Calculated properties

Compound  Space group  Case  experiment  Method  Result
zirconium titanate (ZrTiO₄)  Pc  -  ZrTiO4 (orthorhombic, Pbcn): density = 5.15 g/cm³ (theoretical density from unit cell)  PBEsol  unit-cell edge length a 4.951 Å; b-axis lattice constant 4.956 Å; c-axis lattice parameter 5.341 Å; density 5.180 g/cm³; avg. NN distance r_NN 1.912 Å; conventional-cell β 96.42 °
DyTiCo11  Imm2  -  -  PBE  unit-cell edge length a 4.668 Å; b-axis lattice constant 8.333 Å; c-axis lattice parameter 8.312 Å
VTiSi₂  Pmm2  -  -  r²SCAN  unit-cell edge length a 3.440 Å; b-axis lattice constant 7.477 Å; c-axis lattice parameter 8.469 Å; density 4.726 g/cm³; avg. NN distance r_NN 2.527 Å; minimum first-shell distance around V 2.496 Å
Ga4AsSb3  Amm2  +0.5% uniaxial strain along [010]  -  PBE  unit-cell edge length a 4.318 Å; b-axis lattice constant 8.679 Å; c-axis lattice parameter 12.16 Å; density 5.239 g/cm³; avg. NN distance r_NN 2.599 Å; minimum first-shell distance around As 2.543 Å
Ga₂InScO₆  P-3m1  -  -  PBEsol  unit-cell edge length a 3.311 Å; c-axis lattice parameter 11.88 Å; density 5.816 g/cm³; avg. NN distance r_NN 1.980 Å
Ta₂AsP  Imm2  +3% uniaxial strain along [010]  -  PBE  unit-cell edge length a 3.343 Å; b-axis lattice constant 3.520 Å; c-axis lattice parameter 11.47 Å; density 11.51 g/cm³; avg. NN distance r_NN 2.563 Å; minimum first-shell distance around As 2.623 Å
ruthenium tetraboride (RuB₄)  Pnnm  at 8 GPa  -  PBE  unit-cell edge length a 4.715 Å; b-axis lattice constant 5.512 Å; c-axis lattice parameter 3.081 Å; density 5.986 g/cm³; avg. NN distance r_NN 1.799 Å; minimum first-shell distance around Ru 2.091 Å
WGeSi  C2/m  +1.2% biaxial strain in the (010) plane  -  r²SCAN  unit-cell edge length a 12.81 Å; b-axis lattice constant 3.251 Å; c-axis lattice parameter 8.736 Å; density 10.86 g/cm³; avg. NN distance r_NN 2.627 Å; minimum first-shell distance around Ge 2.640 Å
NbBi₂LiO₆  Pm  +2% biaxial strain in the (010) plane  -  PBEsol  unit-cell edge length a 5.495 Å; b-axis lattice constant 3.680 Å; c-axis lattice parameter 8.203 Å; density 6.200 g/cm³; avg. NN distance r_NN 2.023 Å; minimum first-shell distance around Li 1.960 Å
SnVS₄  P3m1  -  -  PBE+D3(BJ)  unit-cell edge length a 3.473 Å; c-axis lattice parameter 11.40 Å; density 4.153 g/cm³; avg. NN distance r_NN 2.470 Å
AlPdLi₂  F-43m  -  a = 6.033 Å (diffraction)  PBEsol  unit-cell edge length a 6.037 Å; density 4.447 g/cm³; avg. NN distance r_NN 2.614 Å
VTiTa₂C₄  C2/m  -1% uniaxial strain along [010]  -  PBEsol  unit-cell edge length a 10.14 Å; b-axis lattice constant 3.044 Å; c-axis lattice parameter 5.334 Å; density 10.42 g/cm³; avg. NN distance r_NN 2.143 Å; minimum first-shell distance around V 2.120 Å